Computed values

Formula & Space group & System & Theory & Remark & Result & experimental value \\
\hline
Al$_{3}$InN$_{2}$As$_{2}$ & No. 8 & - & DFT (LDA) & - & DOS within ~0.2 eV of E$_{F}$ 0.114 states/eV per atom & - \\
MnNi3Ga2 & P-3m1 & +0.75% biaxial strain in the (0001) plane & DFT-HSE06 & - & DOS within ~0.2 eV of E$_{F}$ 0.368 states/eV per atom; spin polarisation near the Fermi level -40.17 %; largest single-site spin moment (m$_{max}$) 4.189 μ_B & - \\
Al$_{5}$GaSbAs$_{5}$ & No. 156 & - & DFT-r2SCAN & - & lowest zone-center optical phonon frequency (negative if imaginary) 40.76 cm-1 & - \\
AlAu$_{2}$Ca & No. 194 & - & SOGGA & - & average volume per atom 20.0 Å³ per atom & - \\
TiNb3C2N2 & P4/mmm & - & DFT-PBEsol & - & average volume per atom 10.5 Å³ per atom & - \\
MnCo2Ge & Fm-3m & - & PBEsol+DMFT & - & long-time d-shell moment in the paramagnet (maximum over sites) 3.402 μ_B; highest instantaneous on-site magnetic moment of the d electrons 3.583 μ_B & - \\
FeTiO$_{3}$ & No. 38 & - & DFT-r2SCAN & doubtful: the run may have ended in a false, metastable or unconverged electronic or spin state; without LO-TO splitting & highest Γ-point phonon frequency 625 cm-1 & FeTiO3 (ilmenite, R-3): highest zone-centre phonon = 681.7 cm⁻¹ (300 K, Raman spectroscopy) \\
BiCaKI$_{6}$ & No. 149 & +1.6% biaxial strain in (0001), no Poisson relaxation & DFT-r2SCAN & - & lowest zone-center optical phonon frequency (negative if imaginary) 20.82 cm-1; ε$_{∞}$ (isotropic average) 3.762; long-wavelength refractive index n$_{∞}$ averaged over polarisation directions 1.940; signed birefringence (n$_{ε}$ − n$_{ω}$) -0.137 & - \\